Calculated properties

formula	symmetry	system	lab value	method	remark	result
magnesium oxide	P63mc	-	MgO (Fm-3m): band gap 7.7 eV (direct, optical)	HISS	-	theoretical direct band gap 6.264 eV
Sc2SbSe	Pnma	-	-	DFT-PBEsol	-	density of electronic states g(E) within roughly 0.4 eV on either side of the Fermi level 0.496 states/eV per atom
MgRuAs	P4/nmm	Fe(Ru) center, substituted fraction x = 1/8	-	DFT-r2SCAN	-	density of electronic states g(E) within roughly 0.4 eV on either side of the Fermi level 0.467 states/eV per atom
B5N4P	Imm2	-	-	PET-OMat-S (machine-learned potential)	-	formation energy from the elements -0.8 eV per atom
CeAgAs2	P4/nmm	(100) face, 4.0 Å thick layer	-	DFT (LDA)	-	vacuum work function 4.3 eV
MnAl12	Im-3	Ta substituting for Mn, 1 in 4	-	DFT-PBEsol	-	density of electronic states g(E) within roughly 0.4 eV on either side of the Fermi level 0.341 states/eV per atom
Ta3Zn2N	P4132	-	-	DFT-r2SCAN	-	atomic volume 14 A^3/atom
ScAgCuAl	F-43m	neutral Ag-on-Al antisite, 32-atom cell, from the pure elements	-	vdW-DF-cx	doubtful: it includes the strain energy of another functional's geometry	formation energy 0.8 eV
AgInGa2	P4/mmm	Zn(Ag) center, substituted fraction x = 1/8	-	HSE12s	-	density of electronic states g(E) within roughly 0.4 eV on either side of the Fermi level 0.328 states/eV per atom
double perovskite La2FeCoO6	R-3	-	-	PET-OMat-S+D3(BJ) (machine-learned potential)	without LO-TO splitting	maximum zone-center phonon frequency (no LO-TO splitting) 652 1/cm
CsRb2IrO4	I-4m2	N(O) center, substituted fraction x = 1/16	-	DFT-HSE06	doubtful: it includes the strain energy of another functional's geometry	substitution energy 3.3 eV
In2BiSe2S2	Imma	-	-	DFT-PBEsol	-	density of electronic states g(E) within roughly 0.4 eV on either side of the Fermi level 0.246 states/eV per atom
TiNi7	Fm-3m	-	-	HISS	-	maximum atom-resolved spin moment 1.245 μB
GaBP2	P-4m2	neutral Kr(i) center, 32-site supercell, all Δμ = 0 relative to the elemental phases	-	PET-OMat-S (machine-learned potential)	-	formation energy 7.0 eV
Cu3AgZn2Ge2Se8	C2	-	-	PBE0	-	theoretical energy gap 1.4 eV
Pd4BiAs3	Imm2	-	-	rev-vdW-DF2	-	theoretical energy gap 0.0 eV
Ga3N2P	P3m1	(11-20) face, 5.1 Å thick layer	-	SevenNet-0 (machine-learned potential)	-	surface energy σ 0.5 J/m2
CuCNS	P63mc	I substituting for S, 1 in 8	undoped CuCNS (P63mc): band gap 3.6 eV	BLYP	-	theoretical largest energy gap near the Fermi level 1.812 eV; theoretical HOMO-LUMO gap 0.221 eV
In4Ga3AlP8	Pm	-	-	DFT-r2SCAN	-	unit cell dimension a 6.946 Å; unit-cell edge length b 4.002 Å; unit-cell parameter c 13.21 Å
BaAg2SiS2Te2	C2	-	-	PET-OMat-S (machine-learned potential)	without LO-TO splitting	maximum zone-center phonon frequency (no LO-TO splitting) 504 1/cm
2H-tantalum diselenide	P63/mmc	C(Se) center, substituted fraction x = 1/16	-	rVV10	-	density of electronic states g(E) within roughly 0.4 eV on either side of the Fermi level 0.529 states/eV per atom
Al6C3N2	R-3m	-	-	DFT-HSE06	-	theoretical HOMO-LUMO gap 0.432 eV
magnesium indium selenide	I-42m	-	-	DD-RSH-CAM	-	theoretical largest energy gap near the Fermi level 2.413 eV; theoretical HOMO-LUMO gap 2.413 eV
vanadium ditelluride	P-3m1	Pt(V) center, substituted fraction x = 1/9	-	DFT-HSE06	doubtful: it includes the strain energy of another functional's geometry	substitution energy 0.3 eV
Pd9AuSn2	P4/mmm	neutral V(Pd) center (site 4 of 4), calculated in a cell of 24 atoms	-	DFT-HSE06	-	density of electronic states g(E) within roughly 0.4 eV on either side of the Fermi level 0.448 states/eV per atom
lanthanum vanadate	P21/c	In(V) center, doped with 25% indium	-	DFT-r2SCAN	doubtful: two programs disagree under PBEsol	M_tot per cell 2 μB; maximum atom-resolved spin moment 0.885 μB
MnFe3Ni2	P4mm	-	-	BEEF-vdW	-	net magnetization 2.1 μ_B/atom
β-MgMoO4	C2/m	W substituting for Mo (site 2 of 2), 1 in 4	-	DFT (LDA)	doubtful: it includes the strain energy of another functional's geometry	substitution energy -0.6 eV
HfCo2Ga	P63/mmc	neutral Ga interstitial, 32-atom cell	-	BEEF-vdW	doubtful: the cells may be in different spin or electronic states, so their differences needn't come from the stated change	density of electronic states g(E) within roughly 0.4 eV on either side of the Fermi level 0.807 states/eV per atom; M_tot per cell 5.783 μB
Ba4Mg3Ag	P4/mmm	(110) face, 8.9 Å thick layer	-	DFT-PBEsol	-	vacuum work function 2.6 eV
Y3Ag2Al	P-3m1	neutral V(Ag) center, 36-site supercell, all Δμ = 0 relative to the elemental phases	-	DFT-r2SCAN	-	formation energy 1.2 eV
CsO3	P21/c	-	-	DFT-PBEsol	-	formation energy from the elements -0.6 eV per atom